DFT results

With SCAN+rVV10, we obtain for open-framework elemental silicon (Si24) (+0.5% (010) biaxial strain) a computed minimum direct energy gap of 0.772 eV. Measurements on unstrained Si (Cmcm) find a smallest direct gap of 1.51 eV (single crystal, optical absorption).
Calculations on MgNiO₂ (No. 141) (+2% (001) biaxial strain) with HSE06 hybrid DFT (remark: not the ground state) yield a (001) out-of-plane strain of -1.221 %.
Calculations on SrBaO₄ (No. 12) with WC yield an atomic volume of 15.0 Å³ per atom.
With HSE06 hybrid DFT, we obtain for TiMoSi (No. 69) a formation energy per atom of -0.58 eV/atom.
With DFT (PBEsol), we obtain for CaLaPd (No. 107) a resistivity ρ at 300 K of 72.3 μΩ·cm.
With HSE06 hybrid DFT, we obtain for TiTa₂Ru (No. 71) an electronic DOS in a window of about ±0.2 eV centered on the Fermi energy of 0.405 states/eV per atom and an average Fermi velocity of 6.574 10⁵ m/s.
Calculations on LaZnInGa₂ (No. 44) (in the LaAuInGa₂ lattice) with r2SCAN meta-GGA yield an average nearest-neighbor distance of 2.726 Å and an average Zn-site bond length (5 nearest neighbors) of 2.635 Å.
With HSE06 hybrid DFT, we obtain for rutile osmium(IV) oxide (applied [110]–[001] shear of +3.6%) a computed band-gap energy of 0.00 eV.
With MACE-MPA-0 (machine-learned potential), we obtain for Ga₂Al₅As₄Sb₃ (No. 160) (remark: without LO-TO splitting) a highest optical phonon frequency at Γ of 342 1/cm.
Calculations on RbGaH₄ (No. 216) (+0.5% (111) biaxial strain) with DFT (PBEsol) (remark: without LO-TO splitting) yield a highest optical phonon frequency at Γ of 1792 1/cm.
Calculations on SnPbTi₂O₆ (No. 99) with MACE-MPA-0+D3(BJ) (machine-learned potential) yield a Hill shear modulus of 27.20 GPa, an aggregate Young's modulus Y (VRH) of 71.03 GPa, a C11 of 158.8 GPa, a C12 of 71.89 GPa, a C13 of 39.41 GPa and a C33 of 48.64 GPa.
Calculations on shcherbinaite (vanadia) (+0.5% (001) biaxial strain) with r2SCAN meta-GGA yield a static relative permittivity of 17.7. Experimentally, unstrained V2O5 (Pmmn) has a static permittivity of 14.
With HISS, we obtain for W2Ta3 (C2/m) a softest optical mode frequency at q = 0 (negative if unstable) of 110.1 1/cm.
Calculations on La₆InAgZn₄ (No. 139) with r²SCAN+SOC yield a formation energy per atom of -0.37 eV/atom.
With r2SCAN meta-GGA, we obtain for Ti2PtNiGe2 (R3m) (-1% uniaxial strain along [0001]) an avg. transverse strain εT of 0.270 %.
Calculations on K₂HfH₆ (No. 189) with TM yield a formation energy per atom of -0.42 eV/atom.
Calculations on Y₂SiTe (No. 12) with HSE12 yield a computed band-gap energy of 0.00 eV.
With PET-OMAD-S (machine-learned potential), we obtain for InGa₃Al₂P₆ (No. 8) a formation energy per atom of -0.41 eV/atom.
With r2SCAN meta-GGA, we obtain for Ga₄AlN₅ (No. 119) an atomic volume of 11.2 Å³ per atom.
With DFT (PBEsol), we obtain for wurtzite zinc(II) sulfide (applied [0001]–[11̄00] shear of +1.5%) (remark: without LO-TO splitting) a highest optical phonon frequency at Γ of 337 1/cm. As measured, unstrained ZnS (F-43m) has a highest zone-centre phonon of 277 cm⁻¹ (Raman scattering at room temperature).
With DFT (PBEsol), we obtain for Mn₃Co (No. 194) an atomic volume of 10.1 Å³ per atom.
Calculations on TiCu₂Ga (No. 216) with HSE06 hybrid DFT yield an electronic DOS in a window of about ±0.2 eV centered on the Fermi energy of 0.415 states/eV per atom and an average Fermi velocity of 4.880 10⁵ m/s.
Calculations on Li₂Nb₂Se₃S (No. 156) (ε_[112̄0] = +1.5%, uniaxial) with PET-OMAD-S+D3(BJ) (machine-learned potential) (remark: without LO-TO splitting) yield a highest optical phonon frequency at Γ of 408 1/cm.
Calculations on Zr₂Au (No. 12) with r2SCAN meta-GGA yield a formation energy per atom of -0.46 eV/atom.
With GFN1-xTB (tight binding), we obtain for Pb4SnTe5 (R-3m) (remark: without LO-TO splitting) a highest optical phonon frequency at Γ of 192 1/cm.
With HISS+SOC, we obtain for LaScSe2 (P4/mmm) a computed band-gap energy of 0.00 eV.
With HISS, we obtain for AuCd₂InSe₄ (No. 8) (remark: doubtful) a directionally averaged hole effective mass (harmonic mean) of 0.306 m_e.
With HSE06 hybrid DFT, we obtain for Hf₂Ti₃N₄ (No. 164) an electronic DOS in a window of about ±0.2 eV centered on the Fermi energy of 0.332 states/eV per atom.
With DFT (PBEsol), we obtain for B19 MoIr (+1% (001) biaxial strain) (remark: without LO-TO splitting) a highest optical phonon frequency at Γ of 224 1/cm.
Calculations on EuGe2-type barium silicide (-0.75% (101̄0) biaxial strain) with SOGGA yield an electronic DOS in a window of about ±0.2 eV centered on the Fermi energy of 0.396 states/eV per atom, an average Fermi velocity of 5.879 10⁵ m/s, a strain energy per atom of 1.095 meV per atom and a mean in-plane normal stress in the tension-positive convention of -0.902 GPa.
With PET-OMat-S (machine-learned potential), we obtain for InAl3As4 (Amm2) an atomic volume of 24.9 Å³ per atom.
With DFT (PBEsol), we obtain for LaYSbTe (No. 160) an atomic volume of 30.7 Å³ per atom.